[HSE06] BaLaNO in R3m: cell parameter a = 3.791 angstrom, c = 19.03 angstrom, crystallographic density D_x = 6.440 g/cm3, mean nearest-neighbour distance = 2.601 angstrom, mean separation ⟨d⟩ between barium and its 6 closest neighbors = 2.829 angstrom
[PBEsol] Al1 In1 Rh2 in No. 225, superlattice, 1/1 stacking: formation energy = -0.7 eV/atom
[rigid-ion Morse (force field)] O4 Si1 Sn1 in No. 65: average volume per atom = 10 A^3/atom
[PBEsol] Cl1 Eu1 H1 in No. 129 (remark: doubtful: the gap is so narrow that the bands may be crossed or inverted): calculated VBM–CBM gap = 0.1 eV
[HSE06] In1 Ru2 W1 in No. 225: average volume per atom = 15 A^3/atom
[PBEsol] B2 C2 Li1 Na1 in No. 187, superlattice, 2/2 stacking: compression modulus = 148 GPa
[PBEsol] AlAs in P42/mnm: average volume per atom = 24 A^3/atom; vs experimental value: AlAs (F-43m): volume 22.67 Å³/atom (diffraction)
[LDA] Al3 Ga3 Ir2 Rh4 in No. 47, superlattice, 1/1 stacking: DOS near E_F (about ±0.4 eV) = 0.378 states/eV per atom
[AM05] ε-Cu3Sn in Pmmn (remark: doubtful: it includes the strain energy of another functional's geometry): formation energy = 0.0 eV/atom; vs experimental value: formation enthalpy -32.8 kJ/mol (orthorhombic Cu3Ti type)
[r2SCAN] Ba1 C4 Sr1 in No. 12, superlattice, 2/2 stacking: hole conductivity effective mass (directional harmonic mean) = 3.479 m₀
[PBEsol] Al1 Fe2 Ga1 Hf2 Ir2 in No. 115, superlattice, 2/2 stacking: calculated VBM–CBM gap = 0.0 eV
[PBEsol] NbMoN in P4/nmm: formation energy = -0.9 eV/atom
[r2SCAN+rVV10] Ge4 S1 Se1 Te2 in No. 6, superlattice, 1/1 stacking: strong optical absorption onset E_onset at 10 μm⁻¹ = 1.026 eV, optical reflectance for 589 nm light = 44.27 %, index of refraction n for 589 nm light = 4.510, imaginary part of the refractive index at 589 nm = 1.419, index of refraction n for 193 nm light = 0.981, imaginary part of the refractive index at 193 nm = 2.255
[HSE06] Zn2SiGeP2Sb2 in P1, 1 + 1 superlattice: calculated VBM–CBM gap = 1.2 eV
[PBEsol] Co2 Ga2 Mn2 Ti1 Zr1 in No. 115, superlattice, 2/2 stacking: DOS near E_F (about ±0.4 eV) = 1.049 states/eV per atom, spin polarisation in the vicinity of the Fermi level = -59.86 %, highest spin magnetic moment among all atomic sites = 1.090 μB
[PET-OMat-S (machine-learned potential)] Ba1 Co2 Ga2 in No. 139: average volume per atom = 21 A^3/atom
[r2SCAN+D3(BJ)] B1 Se1, freestanding sheet: formation energy = -0.2 eV/atom
[PBEsol] CoIrPt2Cu2 in C2/m, 1 + 1 superlattice: formation energy = 0.0 eV/atom
[MACE-MPA-0 (machine-learned potential)] Co2 Sc1 Ti4 Y1 in No. 2, superlattice, 2/2 stacking: formation energy = -0.1 eV/atom
[MS1] Ir2Si in Pnma: calculated VBM–CBM gap = 0.0 eV
[PBEsol] Bi1 Sn1 Tl1 in No. 156: average volume per atom = 29 A^3/atom
[rSCAN] VPdPt in Pmmn, 2 + 2 superlattice: DOS near E_F (about ±0.4 eV) = 0.742 states/eV per atom
[LDA] Se1 Te1 Zr1 in No. 164: DOS near E_F (about ±0.4 eV) = 0.282 states/eV per atom
[LDA] Ni1 O2, freestanding sheet, 2L, parallel, top-layer O over bottom-layer Ni: calculated VBM–CBM gap = 1.0 eV
[HSE06] Ag2 Al1 In1 La1 in No. 107, superlattice, 1/1 stacking (remark: doubtful: it includes the strain energy of another functional's geometry): formation energy = -0.4 eV/atom
[PBEsol] Fe1 Ni2 Ta1 in No. 123: average volume per atom = 12 A^3/atom
[PBEsol] Cd3 Mg3 S1 Se1 Te4 in No. 8, superlattice, 2/2 stacking: formation energy = -0.7 eV/atom
[HSE06] Au1 B4 Mg1 in No. 191, superlattice, 1/1 stacking: calculated VBM–CBM gap = 0.0 eV
[EAM (force field)] Ta1 Ti1 W2 in No. 123, superlattice, 1/1 stacking: compression modulus = 218 GPa
[MACE-MPA-0+D3(BJ) (machine-learned potential)] H2 K1 O6 Rb1 S2 in No. 1, superlattice, 1/1 stacking: Voigt–Reuss–Hill shear modulus = 11.73 GPa, Young's modulus (Voigt–Reuss–Hill average) = 29.71 GPa, highest phonon frequency at q = 0 for the cell used in the calculation = 3013 cm⁻¹, Poisson's ratio (Voigt–Reuss–Hill average) = 0.266, longitudinal sound speed in the polycrystalline material = 3.708 km/s, v_t (polycrystal) = 2.094 km/s
[r2SCAN] Cd2 Hg1 Se2 Te1 in No. 44: formation energy = -0.5 eV/atom
[HSE06] Al1 Cu2 Ga1 S4 in No. 17, superlattice, 2/2 stacking: strong optical absorption onset E_onset at 10 μm⁻¹ = 3.644 eV, optical reflectance for 589 nm light = 18.12 %, index of refraction n for 589 nm light = 2.483, imaginary part of the refractive index at 589 nm = 0.000, index of refraction n for 193 nm light = 2.532, imaginary part of the refractive index at 193 nm = 1.048